{"compound": "aluminum gallium selenide (AlGaSe₅)", "space_group": "I4̄", "system": "at a pressure of 2 GPa", "method": "PBEsol+D3(BJ)", "atomic volume [Å3/atom]": 21}
{"compound": "MgHg₃SSe₂Te", "space_group": "Cm", "system": "-2.4% (100) biaxial strain", "method": "DFT-PBEsol", "atomic volume [Å3/atom]": 28}
{"compound": "Al₅As₃Se₃", "space_group": "Pmm2", "method": "MS1", "atomic volume [Å3/atom]": 25}
{"compound": "Cd6Se3Te2S", "space_group": "P31m", "method": "DFT-PBEsol", "atomic volume [Å3/atom]": 29}
{"compound": "Ta₃Ru intermetallic", "space_group": "P4/mmm", "method": "AM05", "atomic volume [Å3/atom]": 16}
{"compound": "PSe2", "space_group": "C2", "method": "HSE06+D3(BJ)", "atomic volume [Å3/atom]": 24}
{"compound": "SnGeSe₃", "space_group": "P2₁/c", "method": "r2SCAN+rVV10", "atomic volume [Å3/atom]": 27}
{"compound": "MgCu₂GeTe₄", "space_group": "I4̄2m", "method": "PET-OMat-S (machine-learned potential)", "atomic volume [Å3/atom]": 29}
{"compound": "indium gallium yttrium nitride (InGaY₂N₄)", "space_group": "R3m", "system": "+1.2% uniaxial deformation along [112̄0]", "method": "DFT-PBEsol", "atomic volume [Å3/atom]": 16}
{"compound": "CuPbBi", "space_group": "F-43m", "system": "at 3 GPa", "method": "r2SCAN+SOC", "atomic volume [Å3/atom]": 25}
{"compound": "strontium calcium arsenide (Sr₇CaAs₄)", "space_group": "C2/m", "method": "PET-OMat-S (machine-learned potential)", "atomic volume [Å3/atom]": 33}
{"compound": "platinum aluminum silicide (PtAl₆Si₂)", "space_group": "P6̄2m", "method": "MS-B86bl", "atomic volume [Å3/atom]": 16}
{"compound": "scandium indium tungsten oxide (ScInW₂O₈)", "space_group": "P3̄m1", "method": "DFT-PBEsol", "atomic volume [Å3/atom]": 18}
{"compound": "lanthanum aluminum silicide (La₂AlSi₂)", "space_group": "Immm", "method": "PET-OMAD-S (machine-learned potential)", "atomic volume [Å3/atom]": 22}
{"compound": "MnGa₄ intermetallic", "space_group": "Im3̄m", "system": "at a pressure of 8 GPa", "method": "DFT (r2SCAN)", "atomic volume [Å3/atom]": 16}
{"compound": "indium aluminum arsenide (InAl₅As₆)", "space_group": "R3", "method": "DFT (LDA)", "atomic volume [Å3/atom]": 23}
{"compound": "TaMoCN", "space_group": "Imm2", "method": "DFT (r2SCAN)", "atomic volume [Å3/atom]": 11}
{"compound": "Ti₂NbNi intermetallic", "space_group": "Cmmm", "method": "hybrid DFT (HSE06)", "atomic volume [Å3/atom]": 15}
{"compound": "pyrite-type cadmium peroxide", "method": "hybrid DFT (HSE06)", "atomic volume [Å3/atom]": 13}
{"compound": "hafnium titanium silicide (HfTiSi₂)", "space_group": "Amm2", "method": "rev-vdW-DF2", "atomic volume [Å3/atom]": 16}
{"compound": "Ag2HgCl2Br2", "space_group": "C2", "method": "GFN1-xTB (tight binding)", "remark": "doubtful: it relaxed to a cell whose proportions differ from the given one's by over 8%", "atomic volume [Å3/atom]": 32}
{"compound": "lead metaniobate", "space_group": "C2/m", "system": "+1.5% (001) biaxial strain", "method": "MACE-MPA-0 (machine-learned potential)", "atomic volume [Å3/atom]": 16, "experiment": "unstrained PbNb2O6 (R3m): volume = 13.62 Å³/atom (diffraction)"}
{"compound": "VClBr₃", "space_group": "Pmn2₁", "method": "r2SCAN+rVV10", "atomic volume [Å3/atom]": 32}
{"compound": "barium gallium silicide (BaGaSi)", "space_group": "P6̄m2", "method": "GAM", "atomic volume [Å3/atom]": 28}